Q: What does BLYP give for HfK<sub>2</sub>F<sub>4</sub>BrCl in Cm (at a pressure of 3 GPa)?
A: The average volume per atom is 20.7 Å³ per atom.

Q: What does HISS give for Zn<sub>2</sub>Au<sub>2</sub>MgSr in P-3m1?
A: The average volume per atom is 21.5 Å³ per atom.

Q: What does PET-MAD-S 1.6 (machine-learned potential) give for KClF2 in C2/m?
A: The average volume per atom is 21.3 Å³ per atom.

Q: What does r2SCAN+rVV10 give for CoLuPO in P4/nmm (biaxial ε<sub>∥</sub> = -0.75%, (001) plane)?
A: The average volume per atom is 13.5 Å³ per atom.

Task: estimate the MACE-MPA-0 (machine-learned potential) result for ScCdNi4 in F-43m (+2% uniaxial strain along [001]).
Answer: average volume per atom 13.7 Å³ per atom

Q: What does mBEEF give for Y<sub>3</sub>GeTe<sub>2</sub> in C2/m?
A: The average volume per atom is 28.3 Å³ per atom.

Task: estimate the PET-MAD-S 1.6 (machine-learned potential) result for InSc<sub>2</sub>YN<sub>4</sub> in I4/mmm (uniaxial strain ∥ [110]: -1%).
Answer: average volume per atom 12.5 Å³ per atom

Q: What does LAK give for TiAs (titanium arsenide) in P6<sub>3</sub>/mmc (uniaxial strain ∥ [11-20]: +1.5%)?
A: The average volume per atom is 17.9 Å³ per atom.

Task: estimate the GGA-PBEsol result for Cd3ZnSTe3 in R3m.
Answer: average volume per atom 30.1 Å³ per atom

Q: What does r²SCAN give for Y4Se3S in Pm-3m?
A: The average volume per atom is 23.2 Å³ per atom.

Task: estimate the PET-OMat-S (machine-learned potential) result for HgPb<sub>3</sub>S<sub>4</sub> in P4/mmm.
Answer: average volume per atom 25.9 Å³ per atom

Task: estimate the GGA-PBEsol result for Mg2WAu3 in P4/mmm.
Answer: average volume per atom 16.6 Å³ per atom

Task: estimate the HSE12s result for Sn<sub>2</sub>MgAs<sub>2</sub> in C2/m.
Answer: average volume per atom 24.0 Å³ per atom

Task: estimate the AM05 result for CuNi in P-6m2.
Answer: average volume per atom 10.8 Å³ per atom

Task: estimate the CHGNet 0.3.0 (machine-learned potential) result for hcp nickel in P6<sub>3</sub>/mmc.
Answer: average volume per atom 10.7 Å³ per atom
In experiments on Ni (Fm-3m), the volume is 10.94 Å³/atom (293 K, diffraction).

Task: estimate the r2SCAN+D3(BJ) result for LaBr<sub>2</sub>I in R-3m.
Answer: average volume per atom 34.1 Å³ per atom